Computed values

| Crystal | Space group | Case | Functional | Remark | Result | measured |
|---|---|---|---|---|---|---|
| tetragonal KSrSF | P4/mmm, tetragonal | - | HSE | - | theoretical smallest direct gap 4.01 eV | - |
| hexagonal SmRh3B2 | P6/mmm, hexagonal | - | r²SCAN | - | volume 13 Å³/atom | volume = 13.25 Å³/atom (diffraction) |
| trigonal Ti2Os3Si | P-3m1, trigonal | - | r²SCAN | - | density 13.84 g/cm^3; ΔE vs. competing phases -2 meV/atom; atomization energy per atom 7.14 eV/atom | - |
| hexagonal LiSrP | P63/mmc, hexagonal | - | r²SCAN | - | ω_max(Γ) without LO-TO splitting 409 cm^-1; lowest optical phonon frequency 93 cm^-1; rms vibrational wavenumber 240 cm^-1 | - |
| tetragonal ScAu2 | I4/mmm, tetragonal | element: Au | PBEsol, harmonic | - | single-axis r.m.s. vibration amplitude of gold at 298 K calculated with the PBEsol functional 0.085 Å | - |
| orthorhombic K2O | Pnma, orthorhombic | - | r²SCAN | - | magnetic moment 0.0 Bohr magnetons per atom | - |
| CaLuRh4 | F-43m | - | GGA-PBEsol | - | formation energy from the elements -0.6 eV/atom | - |
| orthorhombic In3P2SBr | Pmn21, orthorhombic | - | r2SCAN+rVV10 | - | density 4.50 g/cm^3; ΔE vs. competing phases 41 meV/atom; atomization energy per atom 3.34 eV/atom | - |
| tetragonal Hf2TiGeO8 | I-4, tetragonal | - | DD-RSH-CAM with spin-orbit coupling | - | theoretical band-gap energy 6.2 eV | - |
| SrPa2Pt3P3 | P-6m2 | - | GGA-PBEsol | - | magnetic moment 0.0 Bohr magnetons per atom | - |
| hexagonal SrPt5 | P6/mmm, hexagonal | - | r²SCAN | - | formation energy from the elements -0.6 eV/atom | - |
| orthorhombic Ag2SrSiSe4 | I222, orthorhombic | - | r²SCAN | - | magnetic moment 0.0 Bohr magnetons per atom | - |
| Ga2GeSe2 | P3m1 | - | optB86b-vdW | - | formation energy from the elements -0.4 eV/atom | - |
| trigonal Ir2AlGe2 | P-3m1, trigonal | - | GGA-PBEsol | - | ρ(300 K) for 8 nm × 8 nm wire 31.0 μΩ-cm | - |
| LiVMo3O12 | R3 | - | r2SCAN+rVV10 | - | theoretical band-gap energy 2.4 eV | - |
| rhombohedral LiBiO3 | R3c, rhombohedral | - | rev-vdW-DF2 | - | formation energy from the elements -1.3 eV/atom | - |
| monoclinic AgCrGeS4 | P2/m, monoclinic | - | r²SCAN | - | density 4.44 g/cm^3; ΔE vs. competing phases 48 meV/atom; atomization energy per atom 3.70 eV/atom | - |
| stannite Cu2HgGeS4 | - | - | r2SCAN, of the electrons alone, at long wavelengths | - | optical index n 3.246; birefringence δ 0.064 | - |
| orthorhombic ZrIrAs | Pnma, orthorhombic | - | r2SCAN+rVV10 | - | density 12.03 g/cm^3; ΔE vs. competing phases 43 meV/atom; atomization energy per atom 6.55 eV/atom; total DOS at the Fermi energy 0.13 per eV per atom | - |
| orthorhombic SrCd5Zn2 | Immm, orthorhombic | - | r²SCAN | - | magnetic moment 0.0 Bohr magnetons per atom | - |
| orthorhombic RbAc2CuSeS3 | Cmcm, orthorhombic | - | GGA-PBEsol | - | density 5.66 g/cm^3 | - |
| YAgS2 | I41md | - | r²SCAN | without LO-TO splitting | highest-frequency Γ mode without LO–TO splitting 298 cm^-1 | - |
| VTcBC | Cmcm | - | r²SCAN | - | volume 9 Å³/atom | - |
| orthorhombic NaCuZrSe3 | Cmcm, orthorhombic | - | HSE | - | magnetic moment 0.0 Bohr magnetons per atom | - |
| cubic LiRh2Sb | Fm-3m, cubic | - | PBEsol, quasi-harmonic to first order | - | average linear thermal expansion coefficient at 300 K (PBEsol) 10.3 ppm/°C; average linear thermal expansion coefficient from 300 to 1000 K calculated with PBEsol 11.1 ppm/°C; average Grüneisen parameter at 300 K (PBEsol) 1.94; PBEsol temperature derivative of pressure at constant volume at 300 K 5.14 MPa/K | - |
| cubic ThPN3 | Pm-3m, cubic | - | HSE | - | magnetic moment 0.0 Bohr magnetons per atom | - |
| hexagonal SrZnIn | P63/mmc, hexagonal | - | r²SCAN | - | magnetic moment 0.0 Bohr magnetons per atom | - |
| MoAsTe | R-3m | - | r2SCAN+D4 | - | magnetic moment 0.0 Bohr magnetons per atom | - |
| Ag3SbS3 | P21/c | - | DD-r2SCANH with spin-orbit coupling | - | theoretical band-gap energy 2.4 eV | Ag3SbS3 (R3c): band gap = 1.91 eV (single crystal, 300 K, optical absorption edge) |
| orthorhombic Ba2Ge | Pnma, orthorhombic | - | r2SCAN+rVV10 | - | largest principal effective mass of holes 1.198 m_0; energy separation to the next band at the valence band maximum 0.31 eV; mean effective mass m* of the heavier charge carrier 0.46 m_0; electron–hole directional contrast 4.0 | - |
| trigonal PdPtSnS6 | P3m1, trigonal | temperature: 300 | Boltzmann equation in PET-MAD, on a structure that the potential relaxed and DFT didn't | - | wave-like tunneling fraction of κL at 300 K from the Boltzmann transport equation with a machine learning potential 0.0 %; Γ_4ph/Γ_total of heat-carrying modes (300 K, BTE, ML potential) 5 %; Λ at κ_cum/κL = 0.5 (MLP-based phonon BTE, 300 K) 145.7 nm | - |
| CuNbS2 | P63/mmc | - | r²SCAN | - | magnetic moment 0.0 Bohr magnetons per atom | - |